Simulation summary

Formula & Space group & Functional & Remark & Total magnetic moment per atom [μB/atom] & lab value \\
\hline
Ta$_{2}$HfSrO$_{8}$ & P2/c, no. 13 & HSE & - & 0.00 & - \\
MgCd3Se4 & I-42m & r2SCAN+rVV10 & - & 0.00 & - \\
ScLaSb & I4/mmm, no. 139 & GGA-PBE & - & 0.00 & - \\
UPS & P4/nmm & r²SCAN & the magnetic order is undecided & 0.85 & saturation moment per atom = 0.3433 μB (single crystal, 20 K, vibrating-sample magnetometry) \\